Ta2WGeSi5 (C2, monoclinic); PBEsol; elastic Debye temperature: 528.4 K
FeSb2 (I4/mcm); HSEsol (remark: without LO-TO splitting); highest zone-center phonon: 171 cm⁻¹; vs experiment: FeSb2 (orthorhombic Pnnm): highest zone-centre phonon = 269 cm⁻¹ (single crystal, 295 K, polarized infrared reflectance)
RbLiPtF6 (P312); LDA; theoretical band gap: 2.64 eV
K3NaH2O2Cl2 (Pm, monoclinic); LDA; volume: 17.8 Å³ per atom
CdHg4Se3Te2 (Imm2, orthorhombic); r²SCAN; longest distance from Cd to its first shell of neighbours: 2.817 Å
Ba2ScAgO4 (P4/mmm, tetragonal); r²SCAN; lowest optical phonon at the zone centre (negative if imaginary): 78.65 cm⁻¹; mean electronic relative permittivity: 4.475; long-wavelength refractive index (mean over directions): 2.115; birefringence (extraordinary less ordinary index): 0.075
ZrMoC2 (R3m, rhombohedral); HSE06; formation energy: -0.49 eV per atom
In2ZrF6 (C2/m, monoclinic), under uniaxial strain of -1% in the [100] direction; r²SCAN (remark: without LO-TO splitting); highest zone-center phonon: 580 cm⁻¹
K2HgSiSe4 (I-42m, tetragonal); r²SCAN; lattice constant a: 8.028 Å; lattice constant c: 6.858 Å; density: 4.679 g/cm³; mean distance to the nearest neighbour: 2.612 Å; shortest distance from K to its first shell of neighbours: 3.330 Å; longest distance from K to its first shell of neighbours: 4.014 Å
GaSb-I, under +6.75% shear between [110] and [001]; vdW-DF-C09; lowest optical phonon at the zone centre (negative if imaginary): 213.3 cm⁻¹
KInCl3 (R3, rhombohedral); HSEsol; theoretical band gap: 2.95 eV
K3Al2GaSb3H3 (Cm, monoclinic); LDA (remark: doubtful); hole mass (harmonic mean over directions): 0.219 m_e
IrNi5 (Cmmm, orthorhombic), (010)-plane biaxial strain: -2.25%, cell clamped out of plane; r2SCAN+rVV10; magnetic moment: 0.76 μB per atom
BeZn3Te4 (P3m1, trigonal); r²SCAN; volume: 27.1 Å³ per atom
β-W; HSE06; theoretical band gap: 0.00 eV; vs experiment: band gap = 0 eV (β, a metal, no gap)
Sr2HfS4 (I4/mmm, tetragonal), using the Ba2HfS4 cell parameters; PBEsol (remark: without LO-TO splitting); highest zone-center phonon: 377 cm⁻¹
Ti2VWN2 (P4mm, tetragonal); r2SCAN+SOC; volume: 12.1 Å³ per atom
P2Se3 (P-3m1, trigonal), using the As2Se3 cell parameters; HSE03; theoretical smallest direct gap: 0.791 eV
BaScCuSe3 (Cmcm, orthorhombic); r²SCAN; volume: 24.1 Å³ per atom
Y2In2Se3S3 (Cm, monoclinic); rVV10; formation energy: -1.30 eV per atom
Mo3SSe5 (P3m1, trigonal); GFN1-xTB (tight binding) (remark: doubtful: it relaxed to a cell whose proportions differ from the given one's by over 8%); elastic constant C44: 7.74 GPa; Poisson's ratio (Hill average): 0.294
AgCu2I4 (I-4, tetragonal); GFN1-xTB (tight binding); lowest optical phonon at the zone centre (negative if imaginary): 44.64 cm⁻¹
Ba2SrIn (P4mm, tetragonal); r²SCAN; resistivity from phonons at 300 K (in the basal plane): 92.91 μΩ cm; resistivity from phonons at 300 K (along c): 127.8 μΩ cm; electron-phonon coupling constant λ: 0.631; electrons' mean free path at 300 K: 3.236 nm
KCa4Sb3 (P4/mmm, tetragonal); HSE06; electron effective mass: 0.46 electron masses